Computed values

According to DFT-r2SCAN, TiSe (titanium monoselenide) [No. 62] has an atomic volume of 17.5 Å³ per atom. As measured, it has a volume of 17.56 Å³/atom (diffraction).
At the evGW0@r²SCAN level, Mg2C (dimagnesium carbide) [No. 225] shows a calculated direct band gap of 2.525 eV.
At the DFT-PBEsol level, the (010) facet of Al1 Ga5 Mn6 [No. 65] (11.4 Å slab) shows a calculated bandgap energy of 0.00 eV.
At the DFT-PBEsol level, As substituting for P in MgPt5P [P4/mmm] (1 in 4) shows a N(E) within ~0.4 eV of EF of 0.422 states/eV per atom.
At the N12 level, the (10-10) surface of ZrNiAuAl [P-3m1] (11.0 Å film) shows an electron work function of 3.57 eV.
At the DFT-HSE06 level, the (10-10) facet of Fe1 Mn1 Si1 [No. 189] (16.4 Å slab) shows a N(E) within ~0.2 eV of EF of 0.270 states/eV per atom, a spin polarisation near the Fermi level of -31.25 % and a maximum site-projected spin moment of 3.848 Bohr magnetons.
At the DFT-PBEsol level, Al1 B6 N4 P3 [No. 160] shows an E_form of -0.53 eV atom⁻¹.
At the DFT-PBEsol level, a neutral In-on-Sr antisite (12-fold site) in Sr9In3O2 [P-3m1] (28-atom cell, from the pure elements) shows an E_f of 0.74 eV.
According to DFT-HSE06, HgZnO2 [I-42d] has a calculated direct band gap of 0.285 eV.
At the DFT-r2SCAN level, the (100) facet of Ga1 Mg1 Pd2 Sr1 [No. 119] (6.3 Å slab) shows a surface formation energy of 0.96 J/m2.
At the DFT-HSE06 level, the (010) surface of Al5P2As2Sb [Cm] (4.0 Å film) shows a calculated bandgap energy of 2.60 eV.
According to DFT-PBEsol, Cu4 Ge4 Y3 [No. 71] has an E_form of -0.70 eV atom⁻¹.
According to optB88-vdW, Ca1 Ga4 Ir1 [No. 51] has a calculated bandgap energy of 0.00 eV.
According to HISS, the (010) facet of Au2 Pd5 Zn2 [No. 12] (6.0 Å slab) has a calculated bandgap energy of 0.00 eV.
According to DFT-HSE06, S substituting for Sb (next to 3 Al and 1 In) in In4Al3P5Sb2 [Cm] (1 in 4) has a calculated largest Eg near the Fermi energy of 0.707 eV and a calculated energy gap between occupied and unoccupied states of 0.000 eV.
At the DFT-r2SCAN level, Ce1 Pt1 Si1 [No. 109] shows a N(E) within ~0.2 eV of EF of 1.551 states/eV per atom.
At the DFT-r2SCAN level, Al3 As7 Ga3 In1 [No. 8] shows a cell length a of 7.022 Å, a b of 4.054 Å and a lattice parameter c of 23.33 Å.
At the DFT-r2SCAN level, the (10-11) facet of AlB2-type vanadium diboride [No. 191] (3.9 Å slab) shows an electron work function of 4.84 eV. Measurements on VB2 (P6/mmm) find a work function of 3.88 eV.
At the DFT-PBEsol level, the (010) facet of C3 Mo1 Ta1 Ti1 [No. 12] (4.6 Å slab) shows a surface formation energy of 3.64 J/m2.
At the r²SCAN+SOC level, a Si_Ga center in Al1 Ga2 Ni3 [No. 164] (1 in every 12 substituted) shows a N(E) within ~0.4 eV of EF of 0.404 states/eV per atom.
According to TM, B3 C1 Mo4 Ta2 [No. 38] (remark: doubtful: the cell and its end members may not have kept one structure) has a mixing enthalpy with respect to P4/mbm TaMo2B2 and P4/mbm TaMo2C2 of 37.70 meV per atom.
According to HISS, MgAg2TiSe4 [I-4] has a calculated direct band gap of 2.779 eV.
At the DFT-HSE06 level, a neutral Ga_Cu center in Ca1 Cu2 Ga3 [No. 191] (36 atoms per supercell, pure elements as reference) (remark: doubtful: it includes the strain energy of another functional's geometry) shows an E_f of 0.63 eV.
According to DFT-PBEsol, the (101) facet of Ba1 Gd2 O5 Pd1 [No. 127] (4.4 Å slab) has an E_vac − E_CBM of 3.03 eV.